{"formula": "FeB₂(100)", "sg": "Pnma", "case": "7.2 Å thick film", "xc": "DFT (PBEsol)", "specific surface energy [J/m2]": 3.13}
{"formula": "NbMoS₄", "sg": "Cm", "xc": "PBE+D3(BJ)", "average volume per atom [Å3/atom]": 17.6}
{"formula": "geikielite (MgTiO₃)", "sg": "R3̄", "xc": "GLLB-SC", "calculated smallest valence-to-conduction band gap at the same k-point [eV]": 6.059, "expt.": "band gap = 3.7 eV (geikielite)"}
{"formula": "In2Ga3As5", "sg": "C2", "xc": "DFT (PBEsol)", "G_Hill [GPa]": 33.15, "isotropic Young's modulus in the Voigt–Reuss–Hill (VRH) scheme [GPa]": 84.06, "Poisson's ratio (Voigt–Reuss–Hill average)": 0.268, "empirically predicted hardness H_V [GPa]": 5.006, "polycrystalline longitudinal sound velocity [km/s]": 4.391, "S-wave velocity of the polycrystalline material [km/s]": 2.473}
{"formula": "ScCl₃", "case": "point defect Te_Cl in a sheet, sublattice concentration 1/24", "xc": "r2SCAN+D3(BJ)", "remark": "doubtful", "electron affinity χ [eV]": 5.62}
{"formula": "Ti₄AlC₂As", "sg": "P6̄m2", "case": "point defect Al_As[0], 32-atom cell, chemical potentials of the pure elements", "xc": "r2SCAN meta-GGA", "formation energy E_f [eV]": 1.20}
{"formula": "MgZnF₄(100)", "sg": "Cmmm", "case": "13.4 Å thick film", "xc": "DFT (PBE)", "IP [eV]": 8.99}
{"formula": "Ta₃MoSe₅S₃", "case": "two-dimensional crystal", "xc": "r2SCAN meta-GGA", "remark": "doubtful: it includes the strain energy of another functional's geometry", "alloy formation energy referenced to the corresponding Mo₄Se₅S₃ and Ta₄Se₅S₃ sheets [meV per atom]": 4.551}
{"formula": "rhombohedral double perovskite Ba₂BiTaO₆", "case": "point defect Ag_Ba, sublattice concentration 1/6", "xc": "DFT-LDA", "calculated widest DOS gap near the Fermi level E_F [eV]": 2.240, "calculated HOMO-LUMO energy gap ΔE_HL [eV]": 0.000, "expt.": "Ba2BiTaO6 (R-3): band gap = 3.2 eV (film, 40 nm, optical absorption)"}
{"formula": "HfTiSSe₃", "sg": "P3m1", "case": "point defect Sb_Se (site 3 of 3), sublattice concentration 1/12", "xc": "optB88-vdW", "remark": "doubtful: it includes the strain energy of another functional's geometry", "substitution energy E_sub [eV]": 1.98}
{"formula": "L10 AuCu", "sg": "P4/mmm", "case": "(110) surface, 16.0 Å film", "xc": "MACE-MPA-0 (machine-learned potential)", "specific surface energy [J/m2]": 1.00}
{"formula": "WTeSe", "case": "two-dimensional crystal", "xc": "DFT (PBE)", "remark": "doubtful", "electron affinity χ [eV]": 4.52}
{"formula": "ferroelectric LiNbO₃(112̄0)", "case": "5.1 Å thick film", "xc": "DFT (PBE)", "calculated VBM–CBM gap [eV]": 3.58, "expt.": "bulk LiNbO3 (R3c): optical gap = 3.78 eV (single crystal, indirect, non-reduced crystal, optical absorption)"}
{"formula": "ZrTiO4", "sg": "Pc", "case": "(010) surface, 9.9 Å film", "xc": "DFT-LDA", "remark": "doubtful: it includes the strain energy of another functional's geometry", "specific surface energy [J/m2]": 1.28}
{"formula": "TiVO₄(010)", "sg": "Cmmm", "case": "6.4 Å thick film", "xc": "DFT-LDA", "specific surface energy [J/m2]": 0.56}
{"formula": "PdNiSi₂(100)", "sg": "Pmn2₁", "case": "10.2 Å thick film", "xc": "DFT (PBE)", "E_vac − E_F [eV]": 4.70}
{"formula": "Ti3CN2", "sg": "P-3m1", "case": "(10-10) surface, 10.4 Å film", "xc": "DFT (PBEsol)", "average nearest-neighbor distance [Å]": 2.005, "separation of the film's two opposite outermost atomic planes [Å]": 9.140, "shortest interatomic distance [Å]": 1.885}
{"formula": "c-Si(111)", "case": "12.6 Å slab, dangling bonds saturated with H", "xc": "HSE06@PBE", "calculated smallest valence-to-conduction band gap at the same k-point [eV]": 2.458, "expt.": "bulk Si (Fd-3m): smallest direct gap = 3.5 eV (298 K, at zone centre)"}
{"formula": "AlGaP2", "sg": "P-4m2", "xc": "r2SCAN meta-GGA", "highest Γ-point phonon frequency of the simulation cell [cm-1]": 439.4, "energy relative to the composition-weighted average of GaP and AlP in their F4̄3m forms [meV per atom]": 3.595}
{"formula": "LiAlO₂(001)", "sg": "P4₁2₁2", "case": "6.3 Å thick film", "xc": "HSE06@PBE", "IP [eV]": 7.66}
{"formula": "GeSiAs₂O", "sg": "Cc", "xc": "DFT (PBEsol)", "shortest interatomic distance [Å]": 1.661}
{"formula": "phenacite-type Ge₃N₄(0001)", "case": "6.2 Å thick film", "xc": "HSE06@PBE", "IP [eV]": 7.01}
{"formula": "TaNb₂CN₂(010)", "sg": "Imm2", "case": "8.8 Å thick film", "xc": "DFT (PBEsol)", "calculated VBM–CBM gap [eV]": 0.00}
{"formula": "Al3GaAs4", "sg": "P-43m", "xc": "DFT (PBEsol)", "enthalpy of formation [eV atom⁻¹]": -0.40}